a fit to the RPA's screening (on r²SCAN's bands) predicts that PbSiSe3 (space group P2_1/c, No. 14) has a range-separation parameter μ of 1.17 Å⁻¹.
r²SCAN predicts that NpSi2 (space group I41/amd) has a formation enthalpy of -0.55 eV/atom.
r²SCAN predicts that ZnPdZr (space group Pnma, No. 62) has a Pd Bader charge of -1.49 e.
In the lab, AuNa2 (I4/mcm) shows a volume of 25.31 Å³/atom (diffraction). r²SCAN gives AuNa2 (space group P6_3/mcm, No. 193) (without spin polarization) a cell volume per atom of 21.5 Å³ per atom.
HSE06 predicts that Be4YKN4 (space group P4/nbm, No. 125) has a computed smallest direct band-gap energy E_g,dir of 3.47 eV.
r²SCAN predicts that K2NiCl6 (space group Fm-3m) has an ε_∞ (r2SCAN) of 4.54.
linear response in r²SCAN gives PtNb2C (space group P6_3/mmc, No. 194) an electron-phonon mass enhancement parameter λ at the r2SCAN level of 1.12.
HSE06 gives PtSrH2 (space group R-3m, No. 166) a cell volume per atom of 17.0 Å³ per atom.